{"formula": "orthorhombic copper(I) dicyanamide", "sg": "Pnma, no. 62", "case": "-1% isotropic strain within the (001) plane", "xc": "DFT (PBEsol)", "calculated energy gap [eV]": 2.48}
{"formula": "trigonal SnSb4Se7", "sg": "P-3m1, no. 164", "xc": "HSE06 hybrid DFT", "calculated energy gap [eV]": 0.29}
{"formula": "orthorhombic Co2NiGe2", "sg": "Pmma, no. 51", "xc": "DFT-LDA", "calculated energy gap [eV]": 0.00}
{"formula": "trigonal Al6Cu3Ru", "sg": "P3m1, no. 156", "xc": "WC", "calculated energy gap [eV]": 0.00}
{"formula": "tetragonal CdPb3S4", "sg": "P4/mmm, no. 123", "case": "ordered, space group P4mm", "xc": "r2SCAN meta-GGA", "calculated energy gap [eV]": 0.39}
{"formula": "C18H12Br4", "sg": "P-1", "case": "-1.2% biaxial strain in the (001) plane", "xc": "r²SCAN+D3(BJ)", "calculated energy gap [eV]": 1.43}
{"formula": "cubic Au4PdY", "sg": "F-43m, no. 216", "xc": "LDA (VWN)", "calculated energy gap [eV]": 0.00}
{"formula": "La6GdSe8", "sg": "Fm-3m", "xc": "DFT (PBEsol)", "calculated energy gap [eV]": 0.00}
{"formula": "Ba2InTe4", "sg": "P21/m", "case": "+2% biaxial strain in the (001) plane", "xc": "r2SCAN meta-GGA", "calculated energy gap [eV]": 0.00}
{"formula": "tetragonal NiPt5GeSi2", "sg": "I-4m2, no. 119", "xc": "r2SCAN meta-GGA", "calculated energy gap [eV]": 0.00}
{"formula": "monoclinic ZrBi3AgNa2S8", "sg": "C2/m, no. 12", "xc": "HSE06 hybrid DFT", "calculated energy gap [eV]": 1.82}
{"formula": "orthorhombic sulfur dioxide", "sg": "Aea2, no. 41", "xc": "HSE06+D3", "calculated energy gap [eV]": 4.54}
{"formula": "Ta2MoFe", "sg": "Fm-3m", "xc": "PBEsol+DMFT", "calculated energy gap [eV]": 0.00}
{"formula": "Sr3PbCu2O6", "sg": "P1", "case": "C2 order", "xc": "HSE06 hybrid DFT", "calculated energy gap [eV]": 0.00}
{"formula": "triclinic C4H5BrN2O", "sg": "P-1, no. 2", "case": "at 1 GPa", "xc": "HSE12+SOC", "calculated energy gap [eV]": 5.31}
{"formula": "monoclinic Hf2S3Se", "sg": "Pm, no. 6", "xc": "HSE06+D3(BJ)", "calculated energy gap [eV]": 1.56}
{"formula": "InBi", "sg": "P4/nmm", "case": "-1.2% biaxial strain in the (100) plane", "xc": "HSE06 hybrid DFT", "calculated energy gap [eV]": 0.00}
{"formula": "AgInSn", "sg": "C2/m", "case": "+2% uniaxial strain along [001], other dimensions held", "xc": "r2SCAN meta-GGA", "calculated energy gap [eV]": 0.00}
{"formula": "SrCaNb2O6", "sg": "Pmn21", "xc": "LAK", "calculated energy gap [eV]": 0.00}
{"formula": "orthorhombic Pt4ZrHfSc2La2", "sg": "C222, no. 21", "case": "+6.75% shear deformation between [100] and [001]", "xc": "HSE06 hybrid DFT", "calculated energy gap [eV]": 0.00}
{"formula": "HfTi2N", "sg": "Cmmm", "xc": "HSE06 hybrid DFT", "calculated energy gap [eV]": 0.00}
{"formula": "hexagonal Ga2Al2BaO7", "sg": "P6_3/m, no. 176", "case": "at 3 GPa", "xc": "RS-DDH", "calculated energy gap [eV]": 7.18}
{"formula": "monoclinic zirconia", "case": "under uniaxial strain of -4.5% in the [001] direction, other dimensions fixed", "xc": "r2SCAN meta-GGA", "calculated energy gap [eV]": 4.44, "observed": "unstrained ZrO2 (P21/c): band gap = 5.5 eV"}
{"formula": "RbIBr2", "sg": "R-3m", "case": "+2.4% uniaxial strain along [0001], other dimensions held", "xc": "DFT-LDA", "calculated energy gap [eV]": 1.74}